Computed values

1. ordered Cd0.125Hg0.125Zn0.75Te (P3m1, #156): GGA-PBEsol lowest optical phonon at the zone centre (negative if imaginary) 15.73 cm⁻¹
2. In3GaN3Sb (Pm): r²SCAN volume 19.2 Å³ per atom
3. Ge2LaMn2 (Fmmm, #69): r²SCAN density of states within about 0.4 eV of the Fermi level 0.485 states/eV per atom, spin polarisation near the Fermi level -46.26 %, largest spin moment on one atom 4.000 μB [measured: Ge2LaMn2 (I4/mmm): ordered moment = 3 μB (for Mn, 2 K, neutron diffraction)]
4. C2MnN2SSe (Cm, #8): rVV10 (remark: not the ground state) formation energy 0.06 eV per atom